GGA-PBE gives the (110) surface of zinc-blende GaSb (space group F-43m) (17.6 Å film) an average nearest-neighbor distance ⟨d_NN⟩ of 2.680 Å, a z_max − z_min of the slab's atomic positions of 15.91 Å and a minimum distance between any two atoms of 2.660 Å. r2SCAN+rVV10 gives Cl_{Se} in trigonal SnGe2SeTe2 (space group P3m1) (1 in 4) (remark: doubtful: it includes the strain energy of another functional's geometry) an energy of substitution of 0.33 eV. GGA-PBE predicts that Pd_{Co} (next to 5 Co, 2 Ge, 3 Ni and 3 Si) in monoclinic Co3NiSiGe (space group Pm) (8.33% Pd) has an electronic DOS in a window of about ±0.4 eV centered on the Fermi energy of 0.822 states/eV per atom, a spin polarization near E_F of -28.45 %, a total spin moment per cell of 6.143 Bohr magnetons and a largest atomic spin magnetic moment of 0.768 Bohr magnetons. GGA-PBEsol predicts that neutral Fe_{i} in tetragonal barium iron niobate (space group P4/mmm) (30-atom cell) (remark: not the ground state) has an electronic DOS in a window of about ±0.4 eV centered on the Fermi energy of 0.330 states/eV per atom, a spin polarization near E_F of -58.25 %, a total spin moment per cell of 12.45 Bohr magnetons and a largest atomic spin magnetic moment of 3.141 Bohr magnetons. HSE06@PBE predicts that the tetragonal NaMgAs(100) surface (space group P4/nmm) (10.9 Å film) has a calculated VBM–CBM gap of 1.40 eV. r2SCAN+rVV10 predicts that monoclinic ordered W0.25Mo0.75Se0.5Te1.5 (space group Pm) has a calculated maximum bandgap in the neighbourhood of the Fermi energy of 0.855 eV and a calculated energy gap between occupied and unoccupied states of 0.855 eV. GGA-PBEsol gives tetragonal HfCrFe2 (space group P4/mmm) a unit-cell parameter a of 2.800 Å and a unit-cell parameter c of 6.465 Å. r2SCAN meta-GGA predicts that Al substituting for Ge (site 1 of 2) in HfZrGe2O8 (space group C2) (1 in 4) has a total spin moment per cell of 1 Bohr magnetons and a largest atomic spin magnetic moment of 0.119 Bohr magnetons. GGA-PBEsol gives tetragonal Fe2CoNi (space group P4/mmm) a magnetization M of 1.34 μ_B/atom. PBE0@PBE predicts that the monoclinic GeSi2N4(010) surface (space group P2_1/m) (4.4 Å film) has a calculated VBM–CBM gap of 2.60 eV. r2SCAN meta-GGA gives the tetragonal ordered Sn0.5Ge0.5O2(100) surface (space group P-42_1m) (9.2 Å film) an average nearest-neighbor distance ⟨d_NN⟩ of 1.892 Å, a z_max − z_min of the slab's atomic positions of 8.999 Å and a minimum distance between any two atoms of 1.800 Å. In the lab, bulk Sb2Se1.5Te1.5 (alloy) shows an optical gap of 0.09 eV (optical properties). HSE06 hybrid DFT predicts that a freestanding sheet of monoclinic ordered Sb2Se1.5Te1.5 (space group C2/m) (2 layers) has a calculated VBM–CBM gap of 0.53 eV. GGA-PBE gives the rhombohedral ordered Mg0.25Zn0.75S0.75Se0.25(11-20) surface (space group R3m) (9.9 Å film) a surface energy σ of 0.38 J/m2. As measured, LiF (Fm-3m) has a volume of 8.17 Å³/atom (diffraction). GGA-PBEsol gives LiF (space group Fm-3m) an average volume per atom of 8.0 A^3/atom. GGA-PBEsol predicts that neutral V_{Sb} (site 4 of 4) in a sheet of Sb4AsTe4Br (20-atom cell) (remark: doubtful) has a workfunction of 4.94 eV. GGA-PBE predicts that the monoclinic TiTaSi4(010) surface (space group P2_1/m) (5.4 Å film) has a workfunction of 4.54 eV.